Computed values

Compound, Symmetry, System, Method, Remark, Volume per atom [A^3/atom], expt.
actinium dihydride (AcH2), Fm-3m, uniaxial strain ε = -0.75% along [111], SevenNet-l3i5 (machine-learned potential), -, 17.1, -
calcium dihydride (CaH2), Fm-3m, -, PBEsol, -, 12.9, "CaH2 (Pnma): volume = 12.23 Å³/atom (293 K, diffraction)"
MnHfO2Br2, Cmm2, -, rev-vdW-DF2, -, 20.3, -
In3Al3P2As4, Cm, -, PET-OMat-S (machine-learned potential), -, 25.4, -
Zr2HfTiO8, P1, -, TPSS, -, 11.3, -
Sr2HfZrO6, P4/m, -, PBEsol, -, 13.6, -
HfZr2Ti2N5, R3m, "(0001) biaxial strain, ε = +2.4%", r²SCAN, -, 11.3, -
Fe2Ni, I4/mmm, at 3 GPa, PBEsol, -, 10.7, -
Ti3MoN2, Imm2, uniaxial strain ε = -1.5% along [001], PBEsol, -, 12.1, -
rutile-type ruthenia, -, uniaxial strain ε = -1% along [001], PBEsol, -, 10.3, unstrained RuO2 (P42/mnm): volume = 10.46 Å³/atom (diffraction)
WMoSi4, P2, "(010) biaxial strain, ε = +0.8%", PBEsol, -, 13.4, -
TiSn3Se8, C2/m, +1% biaxial strain in the (100) plane, r²SCAN+D3(BJ), -, 25.5, -
Y2NF2Br, P-6m2, 3 GPa, PET-OMAD-S (machine-learned potential), -, 16.8, -
WMo3, Pmma, uniaxial strain ε = +1.2% along [001], EAM (force field), -, 15.8, -
Ag2PbO2, C2/c, -3% biaxial strain in the (001) plane, PBE, -, 18.1, unstrained Ag2PbO2 (C2/c): volume = 17.34 Å³/atom (diffraction)
ZrCl4, P2/c, -, optB88-vdW, -, 25.8, volume = 27.82 Å³/atom (diffraction)
Ti4VCrC4, C2/m, "(001) biaxial strain, ε = -2.4%", GFN1-xTB (tight binding), -, 10.2, -
Li5In4, P-3m1, -, PBEsol, -, 18.7, -
MgZn3O4, Amm2, +2.25% uniaxial strain along [001], LDA, -, 12.2, -
HfTi3O8, P2/m, -, MACE-MPA-0 (machine-learned potential), -, 11.2, -
In2Ga6Te3Se5, P3m1, 2 GPa, PBE+D3(BJ), -, 26.1, -
InGa3Te4, P3m1, -, r²SCAN+D3(BJ), -, 31.7, -
CsCl-type rubidium chloride, -, "(110) biaxial strain, ε = +1.2%", RPBE, -, 36.7, unstrained RbCl (Fm-3m): volume = 35.63 Å³/atom (diffraction)
CuInAl, Amm2, +1% uniaxial strain along [100], CHGNet 0.3.0 (machine-learned potential), doubtful: it relaxed to a cell whose proportions differ from the given one's by over 8%, 17.6, -
potassium metaborate (KBO2), Fd-3m, -, PBEsol, -, 10.1, KBO2 (R-3c): volume = 14.37 Å³/atom (diffraction)
ScAlTe2H2, Pmm2, -, PBEsol, -, 16.8, -
Cd2SeTe, R3m, "(0001) biaxial strain, ε = -2%", r²SCAN+rVV10, -, 30.7, -
Ga4TeSe3, P3m1, -, PET-OMat-S+D3(BJ) (machine-learned potential), -, 25.8, -
cotunnite (PbCl2), Pnma, +3.6% biaxial strain in the (010) plane, PBEsol, -, 26.6, unstrained PbCl2 (Pnma): volume = 25.91 Å³/atom (diffraction)
TiNb2MoN4, P3m1, -, r²SCAN, -, 10.4, -
GeSiO4, P-421m, -, r²SCAN, -, 8.6, -
BaMg2P2, P-3m1, "(10-10) biaxial strain, ε = +1.2%", AM05, -, 25.4, -